| Crystal | Space group | Theory | Volume per atom [A^3/atom] | measured |
|---|---|---|---|---|
| ZrPtSn | F-43m | r2SCAN | 21.6 | - |
| Al3InSb3As | R3m | MACE-MPA-0 (machine-learned potential) | 29.6 | - |
| zinc-blende GaSb | F-43m | PET-OMat-S+D3(BJ) (machine-learned potential) | 28.8 | - |
| Ga2AlN3 | I-4m2 | r2SCAN | 11.1 | - |
| ordered GaSb0.75As0.25 | P-43m | PBEsol | 27.1 | - |
| Sc3SN2 | Immm | MACE-MPA-0 (machine-learned potential) | 13.3 | - |
| Ag3PdZn4 | R-3m | PBE | 15.9 | - |
| ordered Al0.375Ga0.625As | Cm | LDA | 22.3 | - |
| ordered Ga0.75Al0.25As | P3m1 | r2SCAN | 22.8 | - |
| SrAl2Si2 | P-3m1 | PBE | 22.8 | - |
| Cd2Zn3S5 | R3m | AM05 | 21.9 | - |
| Hf2Zr4C3N3 | C2/m | MACE-MPA-0 (machine-learned potential) | 12.5 | - |
| Sr2SnBiP2 | P4mm | revPBE | 30.9 | - |
| Sr2Ca2SiGe | Pmn21 | PET-OMAD-S+D3(BJ) (machine-learned potential) | 27.8 | - |
| Hf2Ti2NbC5 | Imm2 | r2SCAN | 11.3 | - |
| Li8SeS3 | Pm-3m | MACE-MPA-0 (machine-learned potential) | 16.3 | - |
| Cu2O | Pn-3m | PBEsol | 12.6 | volume = 12.97 Å³/atom (diffraction) |
| In2Ga3N2As3 | Imm2 | PBE | 20.2 | - |
| Pb2Ge2SeS2Te3 | Cm | LDA | 26.0 | - |
| Tl3Al3P3Sb2As | P31m | PET-OMat-S+D3(BJ) (machine-learned potential) | 27.1 | - |
| rhombohedral LiNbO3 | R3c | PBE | 10.9 | volume = 10.55 Å³/atom (diffraction) |
| YScInN3 | Amm2 | PBE | 15.3 | - |
| β-Sn3N4 | P63/m | PBEsol | 16.6 | - |
| ordered Mg0.25Cd0.75O | Pm-3m | r2SCAN | 12.5 | - |
| ZrGeO4 | I41/a | rigid-ion Morse (force field) | 10.5 | volume = 10.41 Å³/atom (diffraction) |
| SrNb3C6 | R3m | PET-MAD-S 1.6 (machine-learned potential) | 12.6 | - |
| SnGe2STe2 | Cm | PET-MAD-S 1.6 (machine-learned potential) | 27.6 | - |
| zinc-blende BeS | F-43m | LAK | 14.6 | - |
| Si4Ge3C | Pm | GFN1-xTB (tight binding) | 19.8 | - |
| ordered Mg0.8Zn0.2O | Immm | SevenNet-0 (machine-learned potential) | 9.7 | - |
| CoNiSi2 | P21 | PBEsol | 10.8 | - |
| WSeTe | P-3m1 | rVV10 | 23.9 | - |